At the r²SCAN+SOC level, orthorhombic LiPtPd2 (Cmmm) shows an electronic density of states near the Fermi level (within about 0.4 eV) of 0.726 states/eV per atom.
According to MS-PBEl, a neutral Ir-on-Cu antisite in IrCuAl2 (Fm-3m) (32-atom cell, from the pure elements) (remark: doubtful: it includes the strain energy of another functional's geometry) has a defect formation energy of -1.59 eV.
At the HSE06+D3(BJ) level, a Br dopant on a Se site (BrSe) (3-fold site) in monoclinic Sb8Se3 (C2/m) (1 in 9) shows an electronic density of states near the Fermi level (within about 0.4 eV) of 0.203 states/eV per atom.
At the hybrid DFT (HSE06) level, tetragonal PbB2Se4 (I422) shows a calculated width of the largest electronic gap close to E_F of 2.495 eV and a calculated energy separation between the highest filled and lowest empty states of 2.495 eV.
According to hybrid DFT (HSE06), an Ir dopant on a Nb site (IrNb) in monoclinic AlNbO4 (C2/m) (16.7% Ir) (remark: doubtful: differences from other cells or methods may come from unequal k-meshes, smearings or other settings) has a maximum site-projected spin moment of 0.836 μB.
According to hybrid DFT (HSE06), Cl substituting for Se (site 3 of 4) in MgCd5Se4Te2 (P3m1) (1 in 12) (remark: doubtful: it includes the strain energy of another functional's geometry) has a substitution energy of 0.87 eV.
At the DFT (PBEsol) level, a hexagonal Y2RuIn3(10-10) slab (P6_3/mmc) (10.0 Å film) shows an electronic density of states near the Fermi level (within about 0.2 eV) of 0.775 states/eV per atom.
According to DFT (LDA), neutral antisite Al on the La sublattice (AlLa) in tetragonal La2Ag3GaAl4 (P-4m2) (30-atom cell, from the pure elements) (remark: doubtful: it includes the strain energy of another functional's geometry) has a defect formation energy of 3.41 eV.
According to HSEsol, neutral antisite Zr on the Sn sublattice (ZrSn) in a sheet of ZrSn2Se6 (36-atom cell) has a calculated width of the largest electronic gap close to E_F of 0.927 eV and a calculated energy separation between the highest filled and lowest empty states of 0.927 eV.
According to HSEsol, a rhombohedral AgAl7(11-20) slab (R-3m) (5.7 Å film) (remark: doubtful) has an electronic density of states near the Fermi level (within about 0.2 eV) of 0.364 states/eV per atom.
According to hybrid DFT (HSE06), a W dopant on a Ge site (WGe) in D019 Mn3Ge (1 in 6) has an electronic density of states near the Fermi level (within about 0.4 eV) of 0.461 states/eV per atom, a near-E_F spin polarization of -38.90 %, a total spin magnetic moment of the cell of 66.56 μB and a maximum site-projected spin moment of 3.906 μB.
At the DFT (r2SCAN) level, rhombohedral AgHg3SbO6 (R-3c) shows a C44 of 21.57 GPa, a Poisson's ratio (Voigt–Reuss–Hill average) of 0.305, a v_L (polycrystal) of 3.146 km s⁻¹, a transverse sound velocity v_t of the polycrystalline aggregate of 1.666 km s⁻¹ and an elastic Debye temperature θ_D of 222.8 K.
According to HSE12, an orthorhombic Mg2MnSe3(100) slab (Imm2) (6.3 Å film) (remark: not the ground state) has a valence band maximum below the vacuum level of 6.34 eV.
At the BEEF-vdW level, a tetragonal GeTe2(110) slab (I-42d) (8.3 Å film) shows a valence band maximum below the vacuum level of 4.54 eV.
At the hybrid DFT (HSE06) level, ilmenite-type ZnSnO3 (R-3) shows a calculated width of the largest electronic gap close to E_F of 3.423 eV and a calculated energy separation between the highest filled and lowest empty states of 3.423 eV. Experiment gives it an optical gap of 3.7 eV (at an unstated temperature, by optical absorption).
At the r²SCAN+D3(BJ)-ATM+SOC level, Cs2TiF6 (Fm-3m) shows a volume per atom of 20.1 Å³/atom. In experiments on Cs2TiF6 (P-3m1), the volume is 18.59 Å³/atom (295 K, diffraction).